First-principles data

Task: estimate the Boltzmann equation in PET-MAD, on a structure that the potential relaxed and DFT didn't result for RhSiS (P21/c) (temperature: 300).
Answer: mean LTC at 300 K (phonon Boltzmann equation, machine-learned force field) 19.87 W/(m K), MLIP-BTE lattice thermal conductivity κ_L in the best-conducting direction at 300 K 22.57 W/(m K), κ_L along the lowest-κ direction at 300 K (MLIP, BTE) 17.08 W/(m K), anisotropy factor κ_lat(max)/κ_lat(min) at T = 300 K from the BTE with MLIP force constants 1.32, isotopically pure mean κ_L at 300 K (MLIP, BTE) 20.02 W/(m K) and mean relative phonon linewidth at 300 K (BTE, machine-learning potential) 0.5 %

Task: estimate the Boltzmann equation in PET-MAD (on a structure that the potential relaxed and DFT didn't) result for the gold scandium sulfide AuScS2 (R-3m) (temperature: 300).
Answer: mean LTC at 300 K (phonon Boltzmann equation, machine-learned force field) 8.80 W/(m K), MLIP-BTE lattice thermal conductivity κ_L in the best-conducting direction at 300 K 10.40 W/(m K), κ_L along the lowest-κ direction at 300 K (MLIP, BTE) 8.00 W/(m K), anisotropy factor κ_lat(max)/κ_lat(min) at T = 300 K from the BTE with MLIP force constants 1.30, isotopically pure mean κ_L at 300 K (MLIP, BTE) 8.80 W/(m K) and mean relative phonon linewidth at 300 K (BTE, machine-learning potential) 1.5 %

Q: What does Boltzmann equation in PET-MAD, on a structure that the potential relaxed and DFT didn't give for the yttrium scandium oxide Y3ScO6 (Ia-3) (temperature: 300)?
A: The mean LTC at 300 K (phonon Boltzmann equation, machine-learned force field) is 8.03 W/(m K), the MLIP-BTE lattice thermal conductivity κ_L in the best-conducting direction at 300 K is 8.03 W/(m K), the κ_L along the lowest-κ direction at 300 K (MLIP, BTE) is 8.03 W/(m K), the anisotropy factor κ_lat(max)/κ_lat(min) at T = 300 K from the BTE with MLIP force constants is 1.00, the isotopically pure mean κ_L at 300 K (MLIP, BTE) is 8.03 W/(m K) and the mean relative phonon linewidth at 300 K (BTE, machine-learning potential) is 1.8 %.

Q: What does Boltzmann equation in PET-MAD (on a structure that the potential relaxed and DFT didn't) give for GaAl2N3 (P3m1) (temperature: 300)?
A: The mean LTC at 300 K (phonon Boltzmann equation, machine-learned force field) is 113.5 W/(m K), the MLIP-BTE lattice thermal conductivity κ_L in the best-conducting direction at 300 K is 142.6 W/(m K), the κ_L along the lowest-κ direction at 300 K (MLIP, BTE) is 55.3 W/(m K), the anisotropy factor κ_lat(max)/κ_lat(min) at T = 300 K from the BTE with MLIP force constants is 2.58, the isotopically pure mean κ_L at 300 K (MLIP, BTE) is 120.8 W/(m K) and the mean relative phonon linewidth at 300 K (BTE, machine-learning potential) is 0.2 %.

Q: What does Boltzmann equation in PET-OMat, on a structure that the potential relaxed and DFT didn't give for the sodium uranium oxide Na4UO5 (I4/m) (temperature: 300)?
A: The mean LTC at 300 K (phonon Boltzmann equation, machine-learned force field) is 4.34 W/(m K), the MLIP-BTE lattice thermal conductivity κ_L in the best-conducting direction at 300 K is 5.54 W/(m K), the κ_L along the lowest-κ direction at 300 K (MLIP, BTE) is 3.75 W/(m K), the anisotropy factor κ_lat(max)/κ_lat(min) at T = 300 K from the BTE with MLIP force constants is 1.48, the isotopically pure mean κ_L at 300 K (MLIP, BTE) is 4.35 W/(m K) and the mean relative phonon linewidth at 300 K (BTE, machine-learning potential) is 3.9 %.

Q: What does Boltzmann equation in PET-MAD, on a structure that the potential relaxed and DFT didn't give for MgSc2S4 (magnesium scandium sulfide) (Fd-3m) (temperature: 300, grain: 50)?
A: The mean LTC at 300 K (phonon Boltzmann equation, machine-learned force field) is 11.32 W/(m K), the MLIP-BTE lattice thermal conductivity κ_L in the best-conducting direction at 300 K is 11.32 W/(m K), the κ_L along the lowest-κ direction at 300 K (MLIP, BTE) is 11.32 W/(m K), the anisotropy factor κ_lat(max)/κ_lat(min) at T = 300 K from the BTE with MLIP force constants is 1.00, the isotopically pure mean κ_L at 300 K (MLIP, BTE) is 11.42 W/(m K) and the mean relative phonon linewidth at 300 K (BTE, machine-learning potential) is 0.9 %.

Task: estimate the Boltzmann equation in PET-MAD, on a structure that the potential relaxed and DFT didn't result for corundum-type dirhodium trioxide (temperature: 300).
Answer: mean LTC at 300 K (phonon Boltzmann equation, machine-learned force field) 62.16 W/(m K), MLIP-BTE lattice thermal conductivity κ_L in the best-conducting direction at 300 K 63.45 W/(m K), κ_L along the lowest-κ direction at 300 K (MLIP, BTE) 59.58 W/(m K), anisotropy factor κ_lat(max)/κ_lat(min) at T = 300 K from the BTE with MLIP force constants 1.06, isotopically pure mean κ_L at 300 K (MLIP, BTE) 62.20 W/(m K) and mean relative phonon linewidth at 300 K (BTE, machine-learning potential) 0.5 %

Task: estimate the Boltzmann equation in PET-MAD, on a structure that the potential relaxed and DFT didn't result for RbBe2(BO3)F2 (R-3c) (temperature: 300).
Answer: mean LTC at 300 K (phonon Boltzmann equation, machine-learned force field) 3.64 W/(m K), isotopically pure mean κ_L at 300 K (MLIP, BTE) 3.68 W/(m K), mean relative phonon linewidth at 300 K (BTE, machine-learning potential) 4.0 %, wave-like tunneling fraction of κ_L at 300 K from the Boltzmann transport equation with a machine learning potential 12 %, τ_4ph⁻¹/τ_tot⁻¹ for heat-carrying phonons at T = 300 K (machine-learned potential, Boltzmann equation) 13 % and phonon mean free path at which the normalized cumulative κ_L reaches 0.5 (BTE with an MLFF, T = 300 K) 4.7 nm

Task: estimate the Boltzmann equation in PET-MAD (on a structure that the potential relaxed and DFT didn't) result for Bi2Si2Se3Br2 (P-3m1) (temperature: 300).
Answer: mean LTC at 300 K (phonon Boltzmann equation, machine-learned force field) 3.40 W/(m K), MLIP-BTE lattice thermal conductivity κ_L in the best-conducting direction at 300 K 5.00 W/(m K), isotopically pure mean κ_L at 300 K (MLIP, BTE) 3.50 W/(m K), mean relative phonon linewidth at 300 K (BTE, machine-learning potential) 3.7 % and phonon mean free path at which the normalized cumulative κ_L reaches 0.5 (BTE with an MLFF, T = 300 K) 17.1 nm

Task: estimate the Boltzmann equation in PET-MAD, on a structure that the potential relaxed and DFT didn't result for the thallium copper titanium selenide Tl2Cu2TiSe4 (P42/mcm) (temperature: 300).
Answer: mean LTC at 300 K (phonon Boltzmann equation, machine-learned force field) 0.44 W/(m K), MLIP-BTE lattice thermal conductivity κ_L in the best-conducting direction at 300 K 0.57 W/(m K), κ_L along the lowest-κ direction at 300 K (MLIP, BTE) 0.20 W/(m K), anisotropy factor κ_lat(max)/κ_lat(min) at T = 300 K from the BTE with MLIP force constants 2.89, isotopically pure mean κ_L at 300 K (MLIP, BTE) 0.45 W/(m K) and mean relative phonon linewidth at 300 K (BTE, machine-learning potential) 6.8 %

Task: estimate the Boltzmann equation in PET-MAD, on a structure that the potential relaxed and DFT didn't result for the platinum selenide PtSe (P42/mmc) (temperature: 300).
Answer: mean LTC at 300 K (phonon Boltzmann equation, machine-learned force field) 38.93 W/(m K), MLIP-BTE lattice thermal conductivity κ_L in the best-conducting direction at 300 K 41.53 W/(m K), κ_L along the lowest-κ direction at 300 K (MLIP, BTE) 33.74 W/(m K), anisotropy factor κ_lat(max)/κ_lat(min) at T = 300 K from the BTE with MLIP force constants 1.23, isotopically pure mean κ_L at 300 K (MLIP, BTE) 40.10 W/(m K) and mean relative phonon linewidth at 300 K (BTE, machine-learning potential) 0.3 %

Task: estimate the Boltzmann equation in PET-MAD, on a structure that the potential relaxed and DFT didn't result for the thallium scandium gallium oxide TlSc2Ga3O9 (P63cm) (temperature: 300).
Answer: mean LTC at 300 K (phonon Boltzmann equation, machine-learned force field) 6.00 W/(m K), isotopically pure mean κ_L at 300 K (MLIP, BTE) 6.08 W/(m K), mean relative phonon linewidth at 300 K (BTE, machine-learning potential) 2.7 %, wave-like tunneling fraction of κ_L at 300 K from the Boltzmann transport equation with a machine learning potential 9 %, τ_4ph⁻¹/τ_tot⁻¹ for heat-carrying phonons at T = 300 K (machine-learned potential, Boltzmann equation) 8 % and phonon mean free path at which the normalized cumulative κ_L reaches 0.5 (BTE with an MLFF, T = 300 K) 52.9 nm

Q: What does Boltzmann equation in PET-MAD (on a structure that the potential relaxed and DFT didn't) give for the gallium aluminum nitride GaAl4N5 (P3m1) (temperature: 300)?
A: The mean LTC at 300 K (phonon Boltzmann equation, machine-learned force field) is 128.9 W/(m K), the MLIP-BTE lattice thermal conductivity κ_L in the best-conducting direction at 300 K is 164.3 W/(m K), the κ_L along the lowest-κ direction at 300 K (MLIP, BTE) is 58 W/(m K), the anisotropy factor κ_lat(max)/κ_lat(min) at T = 300 K from the BTE with MLIP force constants is 2.83, the isotopically pure mean κ_L at 300 K (MLIP, BTE) is 133.0 W/(m K) and the mean relative phonon linewidth at 300 K (BTE, machine-learning potential) is 0.2 %.

Task: estimate the Boltzmann equation in PET-MAD, on a structure that the potential relaxed and DFT didn't result for BaLa2O4 (Pnma) (temperature: 300).
Answer: mean LTC at 300 K (phonon Boltzmann equation, machine-learned force field) 2.24 W/(m K), MLIP-BTE lattice thermal conductivity κ_L in the best-conducting direction at 300 K 3.44 W/(m K), κ_L along the lowest-κ direction at 300 K (MLIP, BTE) 1.55 W/(m K), anisotropy factor κ_lat(max)/κ_lat(min) at T = 300 K from the BTE with MLIP force constants 2.22, isotopically pure mean κ_L at 300 K (MLIP, BTE) 2.24 W/(m K) and mean relative phonon linewidth at 300 K (BTE, machine-learning potential) 4.3 %

Q: What does Boltzmann equation in PET-MAD, on a structure that the potential relaxed and DFT didn't give for the potassium platinum telluride K2PtTe2 (Immm) (temperature: 300)?
A: The mean LTC at 300 K (phonon Boltzmann equation, machine-learned force field) is 1.91 W/(m K), the MLIP-BTE lattice thermal conductivity κ_L in the best-conducting direction at 300 K is 3.97 W/(m K), the κ_L along the lowest-κ direction at 300 K (MLIP, BTE) is 0.85 W/(m K), the anisotropy factor κ_lat(max)/κ_lat(min) at T = 300 K from the BTE with MLIP force constants is 4.65, the isotopically pure mean κ_L at 300 K (MLIP, BTE) is 1.92 W/(m K) and the mean relative phonon linewidth at 300 K (BTE, machine-learning potential) is 3.7 %.

Q: What does Boltzmann equation in PET-MAD, on a structure that the potential relaxed and DFT didn't give for LiBaRhS3 (Cmcm) (temperature: 300)?
A: The mean LTC at 300 K (phonon Boltzmann equation, machine-learned force field) is 7.01 W/(m K), the MLIP-BTE lattice thermal conductivity κ_L in the best-conducting direction at 300 K is 10.33 W/(m K), the κ_L along the lowest-κ direction at 300 K (MLIP, BTE) is 4.51 W/(m K), the anisotropy factor κ_lat(max)/κ_lat(min) at T = 300 K from the BTE with MLIP force constants is 2.29, the isotopically pure mean κ_L at 300 K (MLIP, BTE) is 7.07 W/(m K) and the mean relative phonon linewidth at 300 K (BTE, machine-learning potential) is 1.3 %.

Task: estimate the Boltzmann equation in PET-MAD, on a structure that the potential relaxed and DFT didn't result for NaSi2P5 (C2/m) (temperature: 300).
Answer: mean LTC at 300 K (phonon Boltzmann equation, machine-learned force field) 3.97 W/(m K), MLIP-BTE lattice thermal conductivity κ_L in the best-conducting direction at 300 K 9.70 W/(m K), κ_L along the lowest-κ direction at 300 K (MLIP, BTE) 0.66 W/(m K), anisotropy factor κ_lat(max)/κ_lat(min) at T = 300 K from the BTE with MLIP force constants 14.80, isotopically pure mean κ_L at 300 K (MLIP, BTE) 3.99 W/(m K) and mean relative phonon linewidth at 300 K (BTE, machine-learning potential) 1.9 %

Task: estimate the Boltzmann equation in PET-MAD, on a structure that the potential relaxed and DFT didn't result for the lithium strontium copper nitride Li4Sr2CuN3 (Cmmm) (temperature: 300).
Answer: mean LTC at 300 K (phonon Boltzmann equation, machine-learned force field) 11.24 W/(m K), MLIP-BTE lattice thermal conductivity κ_L in the best-conducting direction at 300 K 18.28 W/(m K), κ_L along the lowest-κ direction at 300 K (MLIP, BTE) 4.27 W/(m K), anisotropy factor κ_lat(max)/κ_lat(min) at T = 300 K from the BTE with MLIP force constants 4.28, isotopically pure mean κ_L at 300 K (MLIP, BTE) 11.75 W/(m K) and mean relative phonon linewidth at 300 K (BTE, machine-learning potential) 1.5 %

Q: What does Boltzmann equation in PET-MAD, on a structure that the potential relaxed and DFT didn't give for Be2BO3F (R32) (temperature: 300)?
A: The mean LTC at 300 K (phonon Boltzmann equation, machine-learned force field) is 16.48 W/(m K), the MLIP-BTE lattice thermal conductivity κ_L in the best-conducting direction at 300 K is 17.60 W/(m K), the κ_L along the lowest-κ direction at 300 K (MLIP, BTE) is 15.92 W/(m K), the anisotropy factor κ_lat(max)/κ_lat(min) at T = 300 K from the BTE with MLIP force constants is 1.11, the isotopically pure mean κ_L at 300 K (MLIP, BTE) is 16.60 W/(m K) and the mean relative phonon linewidth at 300 K (BTE, machine-learning potential) is 1.2 %.

Q: What does Boltzmann equation in PET-MAD, on a structure that the potential relaxed and DFT didn't give for PbHg2Te2Br2 (I212121) (temperature: 300)?
A: The mean LTC at 300 K (phonon Boltzmann equation, machine-learned force field) is 0.35 W/(m K), the MLIP-BTE lattice thermal conductivity κ_L in the best-conducting direction at 300 K is 0.51 W/(m K), the κ_L along the lowest-κ direction at 300 K (MLIP, BTE) is 0.27 W/(m K), the anisotropy factor κ_lat(max)/κ_lat(min) at T = 300 K from the BTE with MLIP force constants is 1.91, the isotopically pure mean κ_L at 300 K (MLIP, BTE) is 0.35 W/(m K) and the mean relative phonon linewidth at 300 K (BTE, machine-learning potential) is 5.6 %.

Q: What does Boltzmann equation in PET-MAD, on a structure that the potential relaxed and DFT didn't give for FePS (P21/c) (temperature: 300)?
A: The mean LTC at 300 K (phonon Boltzmann equation, machine-learned force field) is 67.74 W/(m K), the MLIP-BTE lattice thermal conductivity κ_L in the best-conducting direction at 300 K is 69.78 W/(m K), the κ_L along the lowest-κ direction at 300 K (MLIP, BTE) is 66.36 W/(m K), the anisotropy factor κ_lat(max)/κ_lat(min) at T = 300 K from the BTE with MLIP force constants is 1.05, the isotopically pure mean κ_L at 300 K (MLIP, BTE) is 71.32 W/(m K) and the mean relative phonon linewidth at 300 K (BTE, machine-learning potential) is 0.1 %.

Task: estimate the Boltzmann equation in PET-MAD, on a structure that the potential relaxed and DFT didn't result for Na4Be4AsP3 (P-6m2) (temperature: 300).
Answer: mean LTC at 300 K (phonon Boltzmann equation, machine-learned force field) 13.41 W/(m K), MLIP-BTE lattice thermal conductivity κ_L in the best-conducting direction at 300 K 18.97 W/(m K), κ_L along the lowest-κ direction at 300 K (MLIP, BTE) 2.27 W/(m K), anisotropy factor κ_lat(max)/κ_lat(min) at T = 300 K from the BTE with MLIP force constants 8.34, isotopically pure mean κ_L at 300 K (MLIP, BTE) 13.41 W/(m K) and mean relative phonon linewidth at 300 K (BTE, machine-learning potential) 1.0 %

Q: What does Boltzmann equation in PET-OMAD (on a structure that the potential relaxed and DFT didn't) give for CdI2-type hafnium(IV) selenide (temperature: 300)?
A: The mean LTC at 300 K (phonon Boltzmann equation, machine-learned force field) is 5.30 W/(m K), the MLIP-BTE lattice thermal conductivity κ_L in the best-conducting direction at 300 K is 7.60 W/(m K), the κ_L along the lowest-κ direction at 300 K (MLIP, BTE) is 0.80 W/(m K), the anisotropy factor κ_lat(max)/κ_lat(min) at T = 300 K from the BTE with MLIP force constants is 9.43, the isotopically pure mean κ_L at 300 K (MLIP, BTE) is 5.40 W/(m K) and the mean relative phonon linewidth at 300 K (BTE, machine-learning potential) is 3.4 %.

Task: estimate the Boltzmann equation in PET-OMat, on a structure that the potential relaxed and DFT didn't result for Rb4UO5 (I4) (temperature: 300).
Answer: mean LTC at 300 K (phonon Boltzmann equation, machine-learned force field) 1.62 W/(m K), MLIP-BTE lattice thermal conductivity κ_L in the best-conducting direction at 300 K 1.74 W/(m K), κ_L along the lowest-κ direction at 300 K (MLIP, BTE) 1.38 W/(m K), anisotropy factor κ_lat(max)/κ_lat(min) at T = 300 K from the BTE with MLIP force constants 1.27, isotopically pure mean κ_L at 300 K (MLIP, BTE) 1.63 W/(m K) and mean relative phonon linewidth at 300 K (BTE, machine-learning potential) 5.6 %

Q: What does Boltzmann equation in PET-OMat, on a structure that the potential relaxed and DFT didn't give for the samarium gallium zirconium oxide Sm3Ga5ZrO14 (P3) (temperature: 300)?
A: The mean LTC at 300 K (phonon Boltzmann equation, machine-learned force field) is 1.13 W/(m K), the MLIP-BTE lattice thermal conductivity κ_L in the best-conducting direction at 300 K is 1.39 W/(m K), the κ_L along the lowest-κ direction at 300 K (MLIP, BTE) is 1.00 W/(m K), the anisotropy factor κ_lat(max)/κ_lat(min) at T = 300 K from the BTE with MLIP force constants is 1.38, the isotopically pure mean κ_L at 300 K (MLIP, BTE) is 1.13 W/(m K) and the mean relative phonon linewidth at 300 K (BTE, machine-learning potential) is 4.1 %.

Q: What does Boltzmann equation in PET-MAD, on a structure that the potential relaxed and DFT didn't give for the potassium lithium titanium selenide K2Li2TiSe4 (P42/mcm) (temperature: 300)?
A: The mean LTC at 300 K (phonon Boltzmann equation, machine-learned force field) is 0.61 W/(m K), the MLIP-BTE lattice thermal conductivity κ_L in the best-conducting direction at 300 K is 0.71 W/(m K), the κ_L along the lowest-κ direction at 300 K (MLIP, BTE) is 0.42 W/(m K), the anisotropy factor κ_lat(max)/κ_lat(min) at T = 300 K from the BTE with MLIP force constants is 1.68, the isotopically pure mean κ_L at 300 K (MLIP, BTE) is 0.63 W/(m K) and the mean relative phonon linewidth at 300 K (BTE, machine-learning potential) is 5.4 %.

Task: estimate the Boltzmann equation in PET-MAD, on a structure that the potential relaxed and DFT didn't result for ReAuP4 (C2/m) (temperature: 300).
Answer: mean LTC at 300 K (phonon Boltzmann equation, machine-learned force field) 7.76 W/(m K), MLIP-BTE lattice thermal conductivity κ_L in the best-conducting direction at 300 K 10.10 W/(m K), κ_L along the lowest-κ direction at 300 K (MLIP, BTE) 4.94 W/(m K), anisotropy factor κ_lat(max)/κ_lat(min) at T = 300 K from the BTE with MLIP force constants 2.05, isotopically pure mean κ_L at 300 K (MLIP, BTE) 7.77 W/(m K) and mean relative phonon linewidth at 300 K (BTE, machine-learning potential) 1.1 %

Q: What does Boltzmann equation in PET-MAD (on a structure that the potential relaxed and DFT didn't) give for marcasite iron disulphide (temperature: 300, grain: 50)?
A: The mean LTC at 300 K (phonon Boltzmann equation, machine-learned force field) is 49.00 W/(m K), the MLIP-BTE lattice thermal conductivity κ_L in the best-conducting direction at 300 K is 62.90 W/(m K), the κ_L along the lowest-κ direction at 300 K (MLIP, BTE) is 40.3 W/(m K), the anisotropy factor κ_lat(max)/κ_lat(min) at T = 300 K from the BTE with MLIP force constants is 1.56, the isotopically pure mean κ_L at 300 K (MLIP, BTE) is 52.60 W/(m K) and the mean relative phonon linewidth at 300 K (BTE, machine-learning potential) is 0.2 %.
Experiment gives FeS2 (Pa-3) a thermal conductivity of 47.8 W/(m K) (single crystal, 295 K).

Task: estimate the Boltzmann equation in PET-MAD, on a structure that the potential relaxed and DFT didn't result for LaLuO2Te (P4/nmm) (temperature: 300).
Answer: mean LTC at 300 K (phonon Boltzmann equation, machine-learned force field) 7.11 W/(m K), MLIP-BTE lattice thermal conductivity κ_L in the best-conducting direction at 300 K 9.86 W/(m K), κ_L along the lowest-κ direction at 300 K (MLIP, BTE) 1.62 W/(m K), anisotropy factor κ_lat(max)/κ_lat(min) at T = 300 K from the BTE with MLIP force constants 6.10, isotopically pure mean κ_L at 300 K (MLIP, BTE) 7.23 W/(m K) and mean relative phonon linewidth at 300 K (BTE, machine-learning potential) 1.3 %

Q: What does Boltzmann equation in PET-MAD, on a structure that the potential relaxed and DFT didn't give for BaInPCl (R-3m) (temperature: 300)?
A: The mean LTC at 300 K (phonon Boltzmann equation, machine-learned force field) is 2.45 W/(m K), the isotopically pure mean κ_L at 300 K (MLIP, BTE) is 2.47 W/(m K), the mean relative phonon linewidth at 300 K (BTE, machine-learning potential) is 1.9 %, the wave-like tunneling fraction of κ_L at 300 K from the Boltzmann transport equation with a machine learning potential is 3 %, the τ_4ph⁻¹/τ_tot⁻¹ for heat-carrying phonons at T = 300 K (machine-learned potential, Boltzmann equation) is 10 % and the phonon mean free path at which the normalized cumulative κ_L reaches 0.5 (BTE with an MLFF, T = 300 K) is 30.6 nm.

Task: estimate the Boltzmann equation in PET-MAD, on a structure that the potential relaxed and DFT didn't result for KScBr2F2 (P4/mmm) (temperature: 300).
Answer: mean LTC at 300 K (phonon Boltzmann equation, machine-learned force field) 3.04 W/(m K), MLIP-BTE lattice thermal conductivity κ_L in the best-conducting direction at 300 K 3.82 W/(m K), κ_L along the lowest-κ direction at 300 K (MLIP, BTE) 1.48 W/(m K), anisotropy factor κ_lat(max)/κ_lat(min) at T = 300 K from the BTE with MLIP force constants 2.59, isotopically pure mean κ_L at 300 K (MLIP, BTE) 3.05 W/(m K) and mean relative phonon linewidth at 300 K (BTE, machine-learning potential) 4.4 %

Task: estimate the Boltzmann equation in PET-MAD (on a structure that the potential relaxed and DFT didn't) result for the zinc nickel fluoride ZnNiF6 (P312) (temperature: 300).
Answer: mean LTC at 300 K (phonon Boltzmann equation, machine-learned force field) 6.40 W/(m K), MLIP-BTE lattice thermal conductivity κ_L in the best-conducting direction at 300 K 8.20 W/(m K), κ_L along the lowest-κ direction at 300 K (MLIP, BTE) 5.60 W/(m K), anisotropy factor κ_lat(max)/κ_lat(min) at T = 300 K from the BTE with MLIP force constants 1.48, isotopically pure mean κ_L at 300 K (MLIP, BTE) 6.50 W/(m K) and mean relative phonon linewidth at 300 K (BTE, machine-learning potential) 2.3 %